Q: What does Stillinger-Weber (force field) give for ordered Hg0.5Cd0.5Se0.5Te0.25S0.25 (Cmm2, #35)?
A: The cell volume per atom is 28.5 A^3/atom.

In the lab, SiC (F-43m) shows a volume of 10.35 Å³/atom (diffraction).
Q: What does rSCAN give for 3C-silicon carbide?
A: The cell volume per atom is 10.3 A^3/atom.

Q: What does DFT-PBEsol give for ordered AlP0.2As0.8 (Imm2, #44)?
A: The cell volume per atom is 22.4 A^3/atom.

Measurements on TaSi2 (P6422) find a volume of 14.47 Å³/atom (diffraction).
Task: estimate the CHGNet 0.3.0 (machine-learned potential) result for tantalum disilicide (I4/mmm, #139).
Answer: cell volume per atom 14.7 A^3/atom

Task: estimate the DFT (LDA) result for CsCdIBr2 (P4/mmm, #123).
Answer: cell volume per atom 34.6 A^3/atom

Task: estimate the DFT-PBEsol result for ScCu2AlO4 (C2/m, #12).
Answer: cell volume per atom 11.3 A^3/atom

Measurements on FeSe2 (Pnnm) find a volume of 16.51 Å³/atom (148 K, diffraction).
Task: estimate the DFT-PBEsol result for marcasite-type FeSe2 (Pnnm).
Answer: cell volume per atom 15.9 A^3/atom

As measured, Li2CdSiO4 (Pnma) has a volume of 11.11 Å³/atom (diffraction).
Q: What does DFT-PBEsol give for Li2CdSiO4 (Pmm2, #25)?
A: The cell volume per atom is 9.3 A^3/atom.

Task: estimate the DFT-PBEsol result for CoNi2Si6 (P-3m1, #164).
Answer: cell volume per atom 12.7 A^3/atom

Experiment gives HfO2 (P21/c) a volume of 11.53 Å³/atom (diffraction).
Q: What does DFT-r2SCAN give for t-hafnium oxide?
A: The cell volume per atom is 10.9 A^3/atom.

Task: estimate the DFT-PBE result for KNaPbPN (Pmm2, #25).
Answer: cell volume per atom 27.2 A^3/atom

Task: estimate the DFT-PBEsol result for ordered Sn0.25Ge0.25Si0.5O2 (Pm, #6).
Answer: cell volume per atom 9.3 A^3/atom

Task: estimate the MACE-MPA-0 (machine-learned potential) result for Na2K2HCl3 (I4/mmm, #139).
Answer: cell volume per atom 26.3 A^3/atom

Task: estimate the DFT-r2SCAN result for InGa3N4 (Pm).
Answer: cell volume per atom 12.4 A^3/atom

Q: What does PET-OMat-S (machine-learned potential) give for SrZn2N2 (P2/m)?
A: The cell volume per atom is 15.3 A^3/atom.

Experimentally, Na2Te (Fm-3m) has a volume of 32.42 Å³/atom (diffraction).
Q: What does PET-OMat-S (machine-learned potential) give for Na2Te (Fm-3m)?
A: The cell volume per atom is 32.9 A^3/atom.

Task: estimate the DFT-PBE result for ordered Hf0.5Ti0.5GeSi (F222, #22).
Answer: cell volume per atom 16.2 A^3/atom

When CdTe (F-43m) is measured, the volume is 34.01 Å³/atom (diffraction).
Task: estimate the DFT-PBE result for zinc-blende CdTe (F-43m).
Answer: cell volume per atom 36.4 A^3/atom

Task: estimate the PBE+D3 result for Janus SnSSe.
Answer: cell volume per atom 24.9 A^3/atom

Q: What does PBE+D3(BJ) give for HfSTe (P-1) (remark: doubtful: it relaxed to a cell whose proportions differ from the given one's by over 8%)?
A: The cell volume per atom is 25.5 A^3/atom.

Q: What does MACE-MPA-0 (machine-learned potential) give for FeCo3 (Pmmm, #47)?
A: The cell volume per atom is 11.3 A^3/atom.

Task: estimate the DFT-r2SCAN result for TaSi (Fm-3m).
Answer: cell volume per atom 16.8 A^3/atom

Q: What does DFT-PBEsol give for CsAg3Cl4 (Pm-3m, #221)?
A: The cell volume per atom is 25.7 A^3/atom.

Q: What does SevenNet-0 (machine-learned potential) give for Sr2ZrPbO6 (P4/mbm)?
A: The cell volume per atom is 14.9 A^3/atom.

Task: estimate the r2SCAN+D3(BJ)-ATM result for Pt3S2Se4 (C2/m, #12) (remark: doubtful: it relaxed to a cell whose proportions differ from the given one's by over 8%).
Answer: cell volume per atom 20.9 A^3/atom

Task: estimate the MACE-MPA-0 (machine-learned potential) result for ordered In0.8Ga0.2Te (C2/m, #12).
Answer: cell volume per atom 30.0 A^3/atom

Task: estimate the DFT-PBEsol result for MgAgLuB6 (Amm2, #38).
Answer: cell volume per atom 10.2 A^3/atom

In the lab, Sb2Se3 (Pnma) shows a volume of 26.92 Å³/atom (diffraction).
Task: estimate the rev-vdW-DF2 result for orthorhombic Sb2Se3 (Pnma).
Answer: cell volume per atom 27.4 A^3/atom

Q: What does MACE-MPA-0 (machine-learned potential) give for Pt6NiPdSi8 (Pm, #6)?
A: The cell volume per atom is 14.8 A^3/atom.

Q: What does MACE-MPA-0 (machine-learned potential) give for In3PAsSb (P1, #1)?
A: The cell volume per atom is 30.4 A^3/atom.

Experiment gives Si (Fd-3m) a volume of 20.02 Å³/atom (diffraction).
Q: What does MEAM (force field) give for diamond cubic silicon (Fd-3m, #227)?
A: The cell volume per atom is 20.0 A^3/atom.

Task: estimate the PET-OMat-S+D3(BJ) (machine-learned potential) result for ordered BiSbS1.5Te1.5 (Cm, #8).
Answer: cell volume per atom 28.7 A^3/atom